Simulation summary

MgZn3STe3 (Amm2) / BLYP / orientationally averaged effective hole mass (harmonic average): 0.256 mₑ
BaAu3Si (No. 129) / r²SCAN / a-axis lattice constant: 6.595 angstrom / c-axis lattice parameter: 5.240 angstrom / calculated density: 11.02 g/cm³ / ⟨dNN⟩: 2.670 angstrom; vs measured: a = 6.488, c = 5.305 Å (single crystal, single-crystal X-ray diffraction)
Sr4Ga6O12S (I-43m) / mBJ / threshold energy for strong absorption (10 per micrometer): 6.452 eV / R at 589 nm: 5.000 % / refractive index n (λ = 589 nm): 1.576 / extinction coefficient at 589 nm: 0.000 / refractive index n (λ = 193 nm): 1.922 / extinction coefficient at 193 nm: 0.144
HfTa2VO8 (No. 21), at 12 GPa / MS2 / density of states within about 0.4 eV of the Fermi energy: 0.195 states/eV per atom / spin polarization ratio near the Fermi energy: 72.78 % / maximum local spin moment: 2.263 Bohr magnetons
Pr2SeH4 (No. 166) / PBEsol+SOC / magnetization M: 0.56 μB/atom
Fe6Co2MnNi (P4mm) / PBEsol / cell volume per atom: 10.9 A^3/atom
MgZr3C (Pm-3m) / PBEsol / R at 589 nm: 49.66 % / refractive index n (λ = 589 nm): 3.821 / extinction coefficient at 589 nm: 2.668 / refractive index n (λ = 193 nm): 1.652 / extinction coefficient at 193 nm: 2.134
Sc3HfCo4 (No. 47), AFM, alternating (010) planes / r²SCAN (remark: doubtful: it includes the strain energy of another functional's geometry) / ΔE vs. the FM-initialized calculation: 118.6 meV per Co atom
Y2Hf3ScRh6 (No. 107) / PBEsol / density of states within about 0.4 eV of the Fermi energy: 0.700 states/eV per atom
PdCu4In (No. 216) / PBEsol / E_f: -0.10 eV/atom
LiAgSc2Se4 (No. 82) / HISS / calculated minimum direct energy gap: 3.603 eV / orientationally averaged effective hole mass (harmonic average): 1.688 mₑ / isotropic shear modulus μ (Hill approximation): 10.10 GPa / modulus of elasticity (Hill average): 27.94 GPa / elastic stiffness c11: 46.80 GPa / elastic stiffness c12: 34.21 GPa
AsSeBr (No. 186) / DD-r2SCANH / calculated band gap Eg: 1.71 eV